formula & space group & case & method & remark & result & measured \\
\hline
zinc blende magnesium selenide & F$\bar{4}$3m & - & vdW-DF & - & computed bandgap energy 2.70 eV & band gap 4.05 eV (zinc blende, 300 K) \\
TaNbC2 & P4/mmm & (110) surface, 4.4 Å film & LDA & doubtful & DOS near E$_{F}$ (about ±0.2 eV) 0.405 states/eV per atom & - \\
Ge2STe & Cm & (010) surface, 8.1 Å film & MS2 & - & EA 4.08 eV & - \\
WMoN2 & P63/mmc & Cl substituting for N, 1 in 16 & AM05 & - & DOS near E$_{F}$ (about ±0.4 eV) 0.467 states/eV per atom & - \\
β1-trinickel silicide & - & Zn incorporated on the Si sublattice, 1 out of 8 & PBE & - & unit-cell edge length a 3.514 angstrom; doped-site bond distance d$_{avg}$, averaged over the 12 nearest neighbours 2.523 angstrom; volumetric strain based on volume per atom 0.762 % & - \\
Hf$_{2}$MoO$_{10}$W & Cm & - & WC & doubtful: it includes the strain energy of another functional's geometry & E$_{form}$ -2.59 eV per atom & - \\
silver gallium oxide (11$\bar{2}$0) surface & P3m1 & 4.7 Å thick film & PBE & doubtful: it includes the strain energy of another functional's geometry & γ$_{surf}$ 0.15 J/m2 & - \\
ZrS & - & (110) film, about 8 Å thick & PBEsol & - & DOS near E$_{F}$ (about ±0.2 eV) 0.547 states/eV per atom & - \\
OsSb2 & Pnnm & - & r²SCAN & - & computed largest gap near E$_{F}$ 0.488 eV; computed energy separation between the highest filled and lowest empty states 0.488 eV & optical gap 0.21 eV (at 298 K, by diffuse reflectance) \\
AgAlCl4 & C2/m & sheet, 1 layer & PBE+D3(BJ) & - & computed lowest direct band-gap energy E$_{dir}$ 3.350 eV & - \\
Hg$_{2}$Te$_{3}$Zn (010) surface & Imm2 & 20.6 Å thick film & rSCAN & doubtful: it includes the strain energy of another functional's geometry & γ$_{surf}$ 0.16 J/m2 & - \\
Mg2CdZnS4 & R3m & P substituting for S (next to 3 Mg and 1 Zn), 1 in 16 & r²SCAN & - & unit-cell edge length a 3.984 angstrom; cell length c 39.55 angstrom; doped-site bond distance d$_{avg}$, averaged over the 4 nearest neighbours 2.465 angstrom; volumetric strain based on volume per atom 0.680 % & - \\
molybdenum phosphide & P3m1 & As incorporated on the P sublattice, 1 out of 18 & LDA & - & unit-cell edge length a 3.198 angstrom; cell length c 3.164 angstrom; doped-site bond distance d$_{avg}$, averaged over the 6 nearest neighbours 2.480 angstrom; volumetric strain based on volume per atom 0.677 % & - \\
Ba2Sr2BiSb & Imm2 & - & PBEsol & - & volume 39.9 Å³ per atom & - \\
Ga$_{2}$Al$_{2}$Te$_{2}$SeS & P3m1, trigonal & - & PET-OMAD-S+D3(BJ) (machine-learned potential) & - & E$_{form}$ -0.38 eV per atom & - \\
In2GaAlAs4 & I-4 & Sn substituting for Al, 1 in 4 & PET-OMat-S (machine-learned potential) & - & energy of substitution 0.98 eV & - \\
ScGa2Al3N6 & Cm & neutral Ga vacancy (site 1 of 2), 36-atom cell, from the pure elements & r²SCAN & doubtful: it includes the strain energy of another functional's geometry & formation energy 7.40 eV & - \\
Mg6SiSnGe & Imm2 & (100) surface, 4.6 Å film & HSE06 & - & computed lowest direct band-gap energy E$_{dir}$ 0.941 eV & - \\
ordered PbSe$_{0.6}$Te$_{0.4}$ (110) surface & C2/m & 8.3 Å thick film & PBEsol & - & E$_{vac}$ − E$_{VBM}$ 4.70 eV & - \\
ferrous chloride & R$\bar{3}$m & nanosheet, thickness of 2 layers & rev-vdW-DF2 & - & cleavage energy E$_{cl}$ 0.24 J/m2 & - \\
copper(I) phosphide & P$\bar{3}$c1 & neutral Cu vacancy (next to 9 Cu and 3 P), 24 atoms per supercell & PBE & - & mean outward displacement of first-shell atoms from the defect site -0.085 angstrom; largest host-atom relaxation distance 0.455 angstrom & - \\
ordered W$_{0.5}$Mo$_{0.5}$Te$_{2}$ & Pmmn & - & PBE & doubtful & hole effective mass m$_{h}$* harmonically averaged over directions 0.603 mₑ & - \\
hafnium germanate & Cmmm & Bi incorporated on the Ge sublattice, 1 out of 4 & PBE & doubtful & net spin magnetic moment per cell 0.259 μ_B; highest spin magnetic moment among all atomic sites 0.052 μ_B & - \\
K$_{3}$O$_{4}$Sb & P2/c & - & HSE06@PBE & - & computed largest gap near E$_{F}$ 3.717 eV; computed energy separation between the highest filled and lowest empty states 3.717 eV & - \\